First-principles data

[MS2] orthorhombic KV4O10 (space group Cmcm): formation energy = -2.4 eV per atom
[r2SCAN+D4] Ba2YCu3O7 (space group Pmmm): compressional wave velocity v_p = 5.82 km/s, transverse speed of sound = 3.21 km/s, Debye temperature = 447 K; vs experiment: longitudinal speed of sound = 4.2 km/s (ceramic, 300 K), transverse speed of sound = 2.6 km/s (ceramic, 300 K), Debye temperature = 410 K (Y-123, calorimetric, from C/T fit for T^2 = 40-100 K2, low-temperature specific heat)
[PBEsol] monoclinic Na2In2SiS6 (space group Cc): formation energy = -0.9 eV per atom
[HSE06] tetragonal NdAlGe (space group I41md): lattice parameter along the a axis = 4.259 Å, unit-cell parameter c = 14.647 Å; vs experiment: a = 4.231, c = 14.636 Å (tetragonal LaPtSi type, 173 K, single crystal x-ray diffraction)
[PBE] monoclinic cobalt diphosphide (space group P21/c): lattice parameter along the a axis = 5.539 Å, b-axis lattice constant = 5.545 Å, unit-cell parameter c = 5.613 Å, β = 114.35 degrees; vs experiment: a = 5.55, b = 5.54, c = 5.61 Å (powder, on the paper's own axes)
[PET-OMATPES (a learned potential that was trained on r2SCAN), at its own relaxed structure and not DFT's] monoclinic chromium(II) sulfide (remark: in space group P6_3/mmc): V/N = 17 Å3/atom; vs experiment: CrS (P63/mmc): volume = 14.81 Å³/atom (diffraction)
[PBE0] epsilon-iron monosilicide: G (polycrystalline average) = 127 GPa, tensile modulus (isotropic) = 301 GPa, isotropic Poisson ratio ν = 0.181, c11 = 308 GPa, c12 = 81.1 GPa, c13 = 81.1 GPa; vs experiment: shear modulus = 116.5 GPa (ultrasonic interferometry with synchrotron X-rays), Young's modulus = 310 GPa, C11 = 316.7 GPa (single crystal, 300 K), C12 = 105.8 GPa (single crystal, 6.5 K, ultrasonic pulse-echo)
[QSGW with the vertex] monoclinic Li2In2SiS6 (space group Cc), on the r2SCAN structure: theoretical minimum vertical gap between the valence and conduction bands = 4.14 eV; vs experiment: band gap = 3.61 eV
[r2SCAN] NH6AsO4 (space group I-42d): high-frequency dielectric constant = 2.46
[r2SCAN0] perovskite YTiO3 (space group Pnma): theoretical band gap = 3.4 eV; vs experiment: band gap = 1.0 eV (Mott gap, approximate)
[revPBE] Ti2GeC MAX phase: compressional wave velocity v_p = 7.21 km/s, transverse speed of sound = 4.33 km/s, Debye temperature = 596 K; vs experiment: Debye temperature = 728 K (211 MAX phase, from elastic constants)
[HSE06+D3] cubic rubidium sulfide: lattice parameter along the a axis = 7.591 Å; vs experiment: a = 7.65 Å